Calculated properties

r2SCAN+U predicts that Mg3Pd5Ti3O19 (space group P-1) has a shear elastic modulus of 59 GPa and an E of 149 GPa.
r2SCAN+rVV10 predicts that GaHgITe2 (space group Cm, #8) has a shear elastic modulus of 11 GPa and an E of 29 GPa.
r2SCAN+U predicts that CaFeMoO4 (space group Pmc21) has a shear elastic modulus of 85 GPa and an E of 220 GPa.
DFT-r2SCAN gives iron monosilicide (space group P21/c, #14) a shear elastic modulus of 119 GPa and an E of 296 GPa. In the lab, FeSi (P213) shows a shear modulus of 116.5 GPa (ultrasonic interferometry with synchrotron X-rays) and a Young's modulus of 310 GPa.
DFT-r2SCAN gives CCoY (space group P42/mmc, #131) a shear elastic modulus of 68 GPa and an E of 175 GPa.
r2SCAN+U gives NiO3Tc (space group R3c, #161) a shear elastic modulus of 96 GPa and an E of 252 GPa.
DFT-r2SCAN predicts that CuMnTi2 (space group Fm-3m, #225) has a shear elastic modulus of 55 GPa and an E of 149 GPa.
DFT-r2SCAN predicts that LiAgFeNbO5 (space group C2) has a shear elastic modulus of 28 GPa and an E of 78 GPa.